Simulation summary

At the DFT-PBEsol level, hexagonal YAg (P63/mmc, hexagonal) shows a volume of 25.9 Å^3/atom. In the lab, YAg (Pm-3m) shows a volume of 23.52 Å³/atom (diffraction).

According to DFT-PBEsol, orthorhombic Nb4Mo3Pt (Pmmm, orthorhombic) ((001) in-plane biaxial strain of +4.5%) has a volume of 17.0 Å^3/atom.

At the DFT-HSE06 level, LiSrAs (P63/mmc) shows a computed minimum direct band gap of 1.949 eV.

At the PET-OMAD-S (machine-learned potential) level, tetragonal Si4C3Ge (I-42m, tetragonal) (uniaxially strained by +0.8% along [001]) shows a volume of 12.5 Å^3/atom.

At the DFT-HSE06 level, tetragonal GaPO4 (I-4, tetragonal) (under uniaxial strain of +1.5% in the [110] direction, other dimensions fixed) shows a computed minimum direct band gap of 6.982 eV, an E(ε) − E(0) of 0.123 meV/atom and a stress along the uniaxial loading direction (positive for tension) of 0.673 GPa. Experimentally, unstrained GaPO4 (P3121) has a band gap of 7.1 eV.

According to PET-OMat-S (machine-learned potential), rhombohedral Sn4SSeTe2 (R-3m, rhombohedral) (3 GPa) has a volume of 27.7 Å^3/atom.

At the DFT-PBEsol level, orthorhombic Al5P4As (Imm2, orthorhombic) shows a bulk modulus B of 84 GPa.

At the PET-MAD-S 1.6 (machine-learned potential) level, Ba2Cu2STeSe (Cm) (+2% biaxial strain in the (001) plane) shows an E(ε) − E(0) of 4.020 meV/atom and a mean in-plane stress (negative in compression) of 1.208 GPa.

According to DFT-PBEsol, Ba2Bi2O5 (P21/c) has an average high-frequency dielectric constant of 5.352 and a direction-averaged n(0) of 2.313.

According to WC, lonsdaleite Ge (starting from the lonsdaleite prototype) (remark: doubtful: it includes the strain energy of another functional's geometry) has an energy relative to the diamond cubic phase of 17.78 meV/atom.

At the TASK level, tetragonal AgBSe2 (I-42d, tetragonal) (remark: doubtful) shows a hole effective mass (harmonic mean over directions) of 0.453 m_e.

According to DFT-PBEsol, cubic KBaP (F-43m, cubic) has a formation energy per atom of -0.69 eV atom⁻¹.

At the DFT-HSE06 level, orthorhombic Si2CN4 (Aea2, orthorhombic) (uniaxially strained by +2.4% along [100]) shows a volume of 13.4 Å^3/atom.

According to DFT (LDA), trigonal SrIr2O6 (P-31m, trigonal) has a net spin moment of 0.17 Bohr magnetons per atom.

At the DFT-r2SCAN level, hexagonal CrSnO2 (P63/mmc, hexagonal) ((11-20) in-plane biaxial strain of +0.75%) shows an electronic DOS in a window of about ±0.2 eV centered on the Fermi energy of 0.101 states/eV per atom, a spin polarization near the Fermi level of 4.93 %, a largest local spin magnetic moment μ_spin of 2.633 μB, an E(ε) − E(0) of 1.207 meV/atom and a mean in-plane stress (negative in compression) of 2.041 GPa.

According to DFT-HSE06, Y2C (P-3m1) (remark: doubtful: it includes the strain energy of another functional's geometry) has a formation energy per atom of -0.39 eV atom⁻¹.

At the PET-MAD-S 1.6 (machine-learned potential) level, trigonal Hg3SSe2 (P3m1, trigonal) (uniaxially strained by -1.6% along [11-20]) shows a lowest zone-center optical phonon frequency (negative if imaginary) of 15.71 cm^-1.

According to MACE-MPA-0 (machine-learned potential), hexagonal TaIr3 (P63/mmc, hexagonal) has a volume of 15.1 Å^3/atom. Experiment gives TaIr3 (Pm-3m) a volume of 14.67 Å³/atom (diffraction).

According to DFT (LDA), rhombohedral CdSrICl3 (R3m, rhombohedral) has an average high-frequency dielectric constant of 3.487, a direction-averaged n(0) of 1.867 and a birefringence n_∥ − n_⊥ relative to the optic axis of -0.175.

According to DFT (LDA), cubic MnCo2In (Fm-3m, cubic) has a computed band gap of 0.00 eV.

At the DFT-PBEsol level, Sc2N (P63mc) shows an elastic modulus C33 of 193.1 GPa, an elastic modulus C44 of 28.08 GPa, a direction-averaged Drude plasma frequency of 2.977 eV, an unscreened plasma energy in the basal plane of 3.297 eV, a ħω_p,c of 2.204 eV and a ρ_0λ averaged over transport directions of 15.10 10⁻¹⁶ Ω m².

According to DFT (LDA), trigonal Zn8SeTe7 (P3m1, trigonal) has a computed minimum direct band gap of 0.619 eV.

At the DFT (LDA) level, tetragonal HfZrGe2 (P4/mmm, tetragonal) (remark: without LO-TO splitting) shows a highest optical phonon frequency at Γ of 259 cm^-1.

According to DFT-r2SCAN, tetragonal SrMo2Ge2C (P4/mmm, tetragonal) has an electronic DOS in a window of about ±0.4 eV centered on the Fermi energy of 0.448 states/eV per atom and an ω_max(Γ) of the simulation cell of 697.1 cm^-1.